PET-MAD-S 1.6 (machine-learned potential) gives orthorhombic La2CuO4 (Cmce) (+3% uniaxial strain parallel to [010]) a volume of 13.6 Å³ per atom. As measured, unstrained La2CuO4 (Cmce) has a volume of 13.58 Å³/atom (diffraction). GGA-PBEsol gives rhombohedral Pb4HgSe5 (R-3m) a volume of 27.2 Å³ per atom. DFT-LDA predicts that orthorhombic Sc5AsS4 (Immm) has a volume of 17.1 Å³ per atom. GGA-PBEsol predicts that AgInTe2 (I-42d) (at 4 GPa) has a volume of 30.6 Å³ per atom. Measurements on AgInTe2 (I-42d) at ambient pressure find a volume of 33.02 Å³/atom (diffraction). r²SCAN predicts that monoclinic HfTiVTa2C5 (Pm) has a volume of 10.8 Å³ per atom. mBEEF gives rhombohedral Mg2YAsO6 (R3) (R3 ordered phase, 54% dissimilar pairs) a volume of 10.6 Å³ per atom. r2SCAN+rVV10 predicts that rhombohedral Ti4IrNi3 (R-3m) (+1.6% (0001) biaxial strain) has a volume of 13.8 Å³ per atom. r2SCAN+D3(BJ) gives trigonal TaWSSe3 (P-3m1) (under 6 GPa) a volume of 18.8 Å³ per atom. SevenNet-0 (machine-learned potential) predicts that rhombohedral Pb4ZnS4Se (R3m) has a volume of 32.3 Å³ per atom. GGA-PBEsol predicts that tetragonal Ta2CrFe (P4_2/mmc) has a volume of 14.0 Å³ per atom. rSCAN gives SrMg6Al2 (P4/mmm) a volume of 24.2 Å³ per atom. r²SCAN predicts that rhombohedral Zr7Ni6 (R-3m) has a volume of 16.4 Å³ per atom. PET-MAD-S 1.6+D3(BJ) (machine-learned potential) gives monoclinic Cs4MgCdGe2 (C2/m) a volume of 41.0 Å³ per atom. r²SCAN predicts that rhombohedral LaZnSbS (R-3m) has a volume of 27.0 Å³ per atom. PET-MAD-S 1.6 (machine-learned potential) gives orthorhombic Na2SiS3 (Cmc2_1) a volume of 23.8 Å³ per atom. MACE-MPA-0 (machine-learned potential) predicts that PdCo2Sn4 (C2/m) has a volume of 18.9 Å³ per atom. vdW-DF2 gives tetragonal Rb2AgNbO4 (I-42m) a volume of 22.2 Å³ per atom. GGA-PBEsol predicts that Mg2PbZnTe4 (Pm) has a volume of 32.8 Å³ per atom. GGA-PBEsol predicts that tetragonal Ba2ScBiO6 (P4/mmm) (P4/mmm ordered phase, 33% dissimilar pairs) has a volume of 14.7 Å³ per atom. SOGGA gives cubic Zr3Ir (Pm-3n) a volume of 19.0 Å³ per atom. Experimentally, Zr3Ir (I-42m) has a volume of 20.59 Å³/atom (diffraction). r²SCAN predicts that orthorhombic Ca2IrPdZn (Imm2) has a volume of 20.7 Å³ per atom. rev-vdW-DF2 gives monoclinic Hf2ZrMoSe8 (C2/m) a volume of 24.2 Å³ per atom. r²SCAN predicts that KAgHgS2 (C2/m) (-1.5% biaxial strain in the (010) plane) has a volume of 26.3 Å³ per atom. PBEsol+D3 predicts that HgCu4S5 (I-4) has a volume of 18.0 Å³ per atom.